DFT results

Compound & Space group & Method & Shear modulus [GPa] & Young's modulus [GPa] & measured \\
\hline
AcCu2Al5 & Immm & r2SCAN & 65 & 158 & - \\
orthorhombic Mo$_3$Sc$_2$O$_{12}$ & - & r2SCAN & 24 & 57 & - \\
ZrCa$_6$Se$_8$ & Fm$\bar{3}$m, cubic & r2SCAN & 31 & 76 & - \\
AgSbTe$_2$ & P4/mmm, tetragonal & r²SCAN+rVV10 & 22 & 59 & - \\
ordered Mg$_{0.5}$Cd$_{0.5}$O & R$\bar{3}$m, rhombohedral & r2SCAN & 77 & 198 & - \\
SrTi(AsO4)2 & C2/m & r2SCAN & 45 & 108 & - \\
SnBeAg$_2$S$_4$ & I$\bar{4}$2m, tetragonal & r²SCAN+rVV10 & 21 & 57 & - \\
Ga$_2$Fe$_5$Si & C2/m, monoclinic & r2SCAN & 47 & 129 & - \\
2H-CaGe$_2$ & - & r2SCAN & 39 & 96 & - \\
CdKAs & P4/nmm, tetragonal & r2SCAN & 17 & 44 & - \\
YBCO (Ba2YCu3O7) & - & r2SCAN & 65 & 167 & shear modulus = 63.1 GPa (corrected for porosity, extrapolated to 0 K, by ultrasonic pulse-echo measurement, on a polycrystal), Young's modulus = 157.9 GPa (powder, 0 K, ultrasonic pulse-echo) \\
HgLi$_2$GeO$_4$ & I$\bar{4}$2m, tetragonal & r2SCAN & 36 & 93 & - \\
SnRb$_2$As$_2$O$_6$ & P$\bar{3}$m1, trigonal & r²SCAN+rVV10 & 30 & 78 & - \\
Ti4NbIn3 & P4/mmm & r2SCAN & 44 & 117 & - \\
SnIn$_2$ZnO$_6$ & R3, rhombohedral & r2SCAN & 62 & 166 & - \\
AgCdInSe3 & Cm & r²SCAN+rVV10 & 13 & 35 & - \\
TiMnLiO$_4$ & C2/c, monoclinic & r2SCAN & 67 & 170 & - \\
Sr$_2$As$_2$O$_7$ & C2/m, monoclinic & r2SCAN & 27 & 73 & - \\
Al$_3$Si & Pm$\bar{3}$m, cubic & r2SCAN & 21 & 59 & - \\
Fe$_2$MnB$_4$ & Immm, orthorhombic & r2SCAN & 170 & 411 & - \\
Zr2Ir3Si5 & Ibam & r2SCAN & 80 & 212 & - \\
PtZn$_3$Nd$_4$Ba$_4$O$_{15}$ & P6$_3$mc, hexagonal & r²SCAN+rVV10 & 61 & 156 & - \\
ZnAg$_3$Sc$_4$ & P4/mmm, tetragonal & PBEsol & 38 & 100 & - \\
Nb$_3$Ba$_4$O$_{10}$ & I4/mmm, tetragonal & r2SCAN & 74 & 190 & - \\